Calculated properties

Calculations on CeScSi-type GdGeTi (-2% biaxial strain parallel to (001)) with r²SCAN yield an electronic density of states near the Fermi level (within about 0.2 eV) of 0.352 states/eV per atom, a spin polarisation near the Fermi level of 24.55 % and a largest atomic spin magnetic moment of 7.042 μB.

With GGA-PBEsol, we obtain for intermetallic Ir₂Co₅Ni [C2/m, monoclinic] ([100] axis strained uniaxially by -0.8%) a calculated bandgap energy of 0.00 eV.

Calculations on ruthenium cobalt nickel silicide (RuCoNiSi₆) [P3m1, trigonal] (-0.75% biaxial strain parallel to (0001)) with MACE-MPA-0 (machine-learned potential) yield a total energy per atom referenced to zero strain of 0.916 meV/atom and a mean biaxial stress (tension positive) of -1.418 GPa.

With GGA-PBEsol, we obtain for Zn2HgS2Te [P3m1] (on the lattice of Cd2HgS2Te) a stiffness matrix element C44 of 17.28 GPa, a Poisson's ratio (Voigt–Reuss–Hill average) of 0.255, a longitudinal sound velocity vl (polycrystalline) of 3.024 km s⁻¹, a S-wave velocity of the polycrystalline material of 1.735 km s⁻¹ and a Debye temperature derived from elastic moduli of 189.5 K.

With LDA, we obtain for Mn2CoPtNi4 [Pmm2] (remark: doubtful: it includes the strain energy of another functional's geometry) a formation energy from the elements of -0.04 eV atom⁻¹.

Calculations on indium phosphide (InP) ([110] axis strained uniaxially by -2.25%) with GGA-PBEsol yield a mean atomic volume of 25.1 Å³/atom. Experiment gives unstrained InP (F-43m) a volume of 25.27 Å³/atom (diffraction).

Calculations on Ga2SeS [P-6m2] with HSE06@PBE yield a calculated minimum direct energy gap of 1.768 eV.

With SevenNet-l3i5 (machine-learned potential), we obtain for Cd2ZnSe3 [I-4m2] a mean atomic volume of 27.7 Å³/atom.

With SCC-DFTB (tight binding), we obtain for Si-III (+2% biaxial strain parallel to (001)) a total energy per atom referenced to zero strain of 9.858 meV/atom and a mean biaxial stress (tension positive) of 4.137 GPa.

With GGA-PBEsol, we obtain for platinum cobalt silicide (PtCo₂Si₆) [Immm, orthorhombic] an electronic density of states near the Fermi level (within about 0.2 eV) of 0.276 states/eV per atom.

With HSE, we obtain for barium manganese oxide (BaMnO₃) [R3m, rhombohedral] (+1.5% biaxial strain parallel to (0001)) a largest atomic spin magnetic moment of 2.935 μB. Experiment gives unstrained BaMnO3 (P63/mmc) an ordered moment of 1.31 μB (for Mn, 1.7 K, neutron powder diffraction).

Calculations on intermetallic Li₂PdAl [F4̄3m, cubic] with PET-MAD-S 1.6 (machine-learned potential) (remark: without LO-TO splitting) yield an ω_max(Γ) of 434 cm^-1.

With GGA-PBEsol, we obtain for CsCl-type AlRu an electronic density of states near the Fermi level (within about 0.2 eV) of 0.790 states/eV per atom, a Fermi velocity averaged over the Fermi surface of 5.598 10⁵ m/s, a Hill shear modulus of 115.8 GPa, a Young's modulus E in the Hill approximation of 295.6 GPa, a stiffness matrix element C11 of 340.8 GPa and a stiffness matrix element C12 of 160.7 GPa. As measured, it has a shear modulus of 106 GPa (polycrystal, experimental column of Table 8) and a Young's modulus of 267 GPa (B2).

With GGA-PBEsol, we obtain for HfO₈Si₃ [P2/m, monoclinic] an average distance from the Hf site to its 6 nearest neighbors of 2.030 angstrom.

Calculations on AsGa₃In₂N₄ [P1, triclinic] ([001] axis strained uniaxially by +1.6%) with PET-MAD-S 1.6 (machine-learned potential) yield a total energy per atom referenced to zero strain of 2.098 meV/atom and a uniaxial stress (+ tensile, − compressive) of 2.898 GPa.

With GGA-PBE, we obtain for antifluorite Li2Se [Fm-3m] a stiffness matrix element C44 of 27.70 GPa, a Poisson's ratio (Voigt–Reuss–Hill average) of 0.191, a longitudinal sound velocity vl (polycrystalline) of 4.934 km s⁻¹, a S-wave velocity of the polycrystalline material of 3.050 km s⁻¹ and a Debye temperature derived from elastic moduli of 381.6 K.